DFT results

Na₂LiSbO₄ in P6̄m2, No. 187, -0.5% biaxial strain parallel to (0001) by r²SCAN+D3(BJ) → calculated band gap 0.00 eV
Na2Be2O3 in P21/c, +2.25% shear strain between [001] and [010] by DFT (r2SCAN) → elastic strain energy 1.253 meV per atom, tangential stress 2.000 GPa
Li2HfWO6 in R3 by DFT (PBE) (remark: without LO-TO splitting) → ω_max(Γ) 873 cm-1
In₃AlN₃P in Pm, No. 6 by PET-OMat-S (machine-learned potential) → average volume per atom 16.7 Å^3/atom
fcc platinum by DFT (LDA) → N(E) within ~0.2 eV of EF 1.751 states/eV per atom, avg. Fermi velocity vF 4.406 10⁵ m/s, shear modulus (VRH average) 71.16 GPa, VRH-averaged elastic modulus E 198.2 GPa, C11 380.8 GPa, C12 270.6 GPa [measured: shear modulus 60.9 GPa (annealed), Young's modulus 170 GPa (fcc, 293 K), C11 347 GPa (cubic, single crystal, 298 K), C12 250.7 GPa (cubic, single crystal)]
Sn₂Si₃CGe₄ in R3m, No. 160 by DFT (PBEsol) → a-axis length 3.916 Å, unit cell dimension c 48.89 Å, D_calc 4.790 g/cm^3, ⟨dNN⟩ 2.370 Å, shortest Si–neighbor distance in the first coordination shell 2.305 Å, longest Si–neighbour distance in the first coordination sphere 2.405 Å
zinc sulphide in P6₃/mmc, No. 194, NiAs-type before relaxation by PET-MAD-S 1.6+D3(BJ) (machine-learned potential) → average volume per atom 16.1 Å^3/atom [measured: ZnS (8-layer polytype, P63mc): volume 19.71 Å³/atom (diffraction)]
ordered Sc₀.₈In₀.₂N in I4/m, No. 87 by PET-OMat-S+D3(BJ) (machine-learned potential) → C44 146.6 GPa, Poisson's ratio (Voigt–Reuss–Hill average) 0.218, polycrystalline longitudinal sound velocity 8.562 km s⁻¹, vt (polycrystal) 5.143 km s⁻¹, Debye temperature ΘD from the average sound velocity 749.9 K
Cs₂AgGaCl₆ in P4/mmm, No. 123, at 4 GPa by PET-OMat-S (machine-learned potential) → average volume per atom 25.5 Å^3/atom
SrSnO3 in P4/mbm by mBJ → calculated band gap 2.88 eV [measured: SrSnO3 (Pnma): band gap 4.1 eV]
klockmannite copper monoselenide, -0.75% biaxial strain parallel to (0001) by DFT (r2SCAN) → a-axis length 3.957 Å, unit cell dimension c 17.40 Å, D_calc 6.018 g/cm^3, ⟨dNN⟩ 2.352 Å, shortest Se–neighbor distance in the first coordination shell 2.284 Å, longest Se–neighbour distance in the first coordination sphere 2.465 Å [measured: unstrained CuSe (klockmannite (covellite type), P63/mmc): a = 3.939, c = 17.25 Å; unstrained CuSe (klockmannite, P63/mmc): density 6.122 g/cm³ (298 K, X-ray density)]
Cu2InGaO4 in P-6m2 by SevenNet-l3i5+D3(BJ) (machine-learned potential) → average volume per atom 12.5 Å^3/atom
KRbCu₂O₃ in R3̄m, No. 166 by DFT (r2SCAN) → N(E) within ~0.2 eV of EF 0.492 states/eV per atom
Ca₃VO₄ in Pm3̄m, No. 221 by DFT (r2SCAN) → heat of formation -2.90 eV/atom
Au₂AgIn₂ in P3m1, No. 156 by PBE+D3(BJ) (remark: doubtful) → N(E) within ~0.2 eV of EF 0.333 states/eV per atom
Ta2O5 in Pmm2, -1.5% uniaxial strain along [100] by DFT (PBEsol) → hole effective mass (harmonic mean over directions) 1.872 m₀